Formula  Symmetry  Method  Remark  Calculated bandgap energy [eV]  experiment
ZrYSbO$_{6}$  #163  r²SCAN  -  4.34  -
MgBaSbH  #156  HSE06  -  2.26  -
Cr$_{3}$CoP$_{6}$Te$_{2}$O$_{24}$  #1  r2SCAN+U  -  1.32  -
Cs3BaMg2Br9  P-3m1  HSE06  -  4.90  -
C$_{16}$H$_{11}$ClN$_{2}$OS$_{2}$  #2  HSE06  -  3.14  -
RbBr$_{2}$Cl$_{4}$  #122  HSE06  -  0.00  -
BiRa$_{2}$CsO$_{5}$  #71  HSE06  -  2.57  -
RhLaBr  #166  r2SCAN+rVV10  -  0.00  -
TcFeF$_{6}$  #2  HSE06  -  2.21  -
ZrEr$_{2}$S$_{5}$  #62  r²SCAN  4f levels left out  1.59  -
LiB$_{2}$PO$_{6}$  #15  HSE06  -  8.90  -
U2Np3NbN6  C2/m  HSE06  -  0.00  -
Li3AgCl4  Pmn21  HSE06  -  5.20  -
Rb2Cd(SeO3)2  R-3m  GW (G0W0@r2SCAN)  -  6.51  band gap = 4.75 eV (powder, UV-vis diffuse reflectance)
PuRb$_{5}$O$_{4}$  #2  HSE06  -  0.22  -
ZnAgSb  #12  HSE06  -  0.00  -
Tl2Ag2HfTe4  C2/m  HSE06  -  0.61  -
Sc$_{2}$S$_{3}$O$_{9}$  #176  HSE06  -  5.11  -
V$_{2}$SnCl$_{6}$  #12  HSE06  -  2.93  -
CsBBr$_{4}$  #63  HSE06  -  5.94  -
CeNaSiS$_{4}$  #11  HSE06  -  3.45  -
Mn$_{2}$HgTlCl$_{8}$  #2  HSE06  -  0.48  -
RuZrLiSb  #216  HSE06  -  1.90  -
Rh$_{5}$Y$_{2}$B$_{2}$Sb  #127  r²SCAN  -  0.00  -